DFT results

BaSrMgSb2 in Cmc21 by MACE-MPA-0 (machine-learned potential) (remark: without LO-TO splitting) -> top zone-centre optical mode 217 1/cm
Cd2 S2 Te1 Zn1 in I-4m2, #119 by HSE06 (remark: without LO-TO splitting) -> top zone-centre optical mode 280 1/cm
C2 V1 W2 in Immm, #71 by HSE06 (remark: without LO-TO splitting) -> top zone-centre optical mode 733 1/cm
Al2 Ba1 Ga2 O8 Sr1 in P-3, #147, -0.5% (0001) biaxial strain by r2SCAN (remark: without LO-TO splitting) -> top zone-centre optical mode 906 1/cm
Ba2ReH7 in Cm, -1.6% biaxial strain in the (001) plane by PBEsol (remark: without LO-TO splitting) -> top zone-centre optical mode 2012 1/cm
Rb4 S1 Se1 in P4/mmm, #123, -0.5% (001) biaxial strain by HSE03+SOC (remark: without LO-TO splitting) -> top zone-centre optical mode 157 1/cm
Ca1 H6 Ir1 Na1 in F-43m, #216 by PBEsol (remark: without LO-TO splitting) -> top zone-centre optical mode 2046 1/cm
In4 La1 Sc1 in P6/mmm, #191 by SOGGA11 (remark: without LO-TO splitting) -> top zone-centre optical mode 250 1/cm
LaYPd2 in Amm2 by PBEsol (remark: without LO-TO splitting) -> top zone-centre optical mode 150 1/cm
B2 Br5 Cl1 in Pm, #6, at 8 GPa by HSE06+D3 (remark: without LO-TO splitting) -> top zone-centre optical mode 938 1/cm
B2 C1 Se1 in I-42d, #122 by PET-OMat-S (machine-learned potential) (remark: without LO-TO splitting) -> top zone-centre optical mode 941 1/cm
ZrAgZn4 in F-43m by HSE06 (remark: without LO-TO splitting) -> top zone-centre optical mode 275 1/cm
Cu1 Rb1 S1 in P6₃/mmc, #194 by PET-OMat-S (machine-learned potential) (remark: without LO-TO splitting) -> top zone-centre optical mode 208 1/cm
Ag1 Cu4 Rh1 in P4/mmm, #123 by PET-OMAD-S (machine-learned potential) (remark: without LO-TO splitting) -> top zone-centre optical mode 250 1/cm
Cu2S in P43212 by r2SCAN (remark: without LO-TO splitting) -> top zone-centre optical mode 324 1/cm
gamma-TeO₂, -3.6% [100] uniaxial strain by r2SCAN (remark: without LO-TO splitting) -> top zone-centre optical mode 813 1/cm; vs expt.: unstrained TeO2 (P43212): highest zone-centre phonon = 786 cm⁻¹ (single crystal, 85 K, Raman scattering)
BaSnWO6 in P312, on the lattice of BaPtWO6 by r2SCAN (remark: without LO-TO splitting) -> top zone-centre optical mode 796 1/cm
F6 In1 Sb1 in C2/m, #12, shear strain of +1.5% between the [100] and [010] directions by PBEsol (remark: without LO-TO splitting) -> top zone-centre optical mode 537 1/cm
Cu3CeBi2 in P-3m1 by PET-OMat-S (machine-learned potential) (remark: without LO-TO splitting) -> top zone-centre optical mode 136 1/cm
Al1 Ti2 W1 in P4₂/mmc, #131 by EAM (force field) (remark: without LO-TO splitting) -> top zone-centre optical mode 411 1/cm
CsAg2RhF6 in R-3, +1.6% uniaxial strain along [11-20], other dimensions held by PBEsol (remark: without LO-TO splitting) -> top zone-centre optical mode 492 1/cm
Ca1 Ga3 La2 in P4/mmm, #123, +1.2% [001] uniaxial strain by PBEsol (remark: without LO-TO splitting) -> top zone-centre optical mode 177 1/cm
2H-TaS₂, +1.5% [1-100] uniaxial strain by HSE06+D3(BJ) (remark: without LO-TO splitting) -> top zone-centre optical mode 421 1/cm; vs expt.: unstrained TaS2 (2H, P63/mmc): highest zone-centre phonon = 400 cm⁻¹ (Raman spectroscopy)
Al2SiTe in I-42d by LDA (remark: without LO-TO splitting) -> top zone-centre optical mode 470 1/cm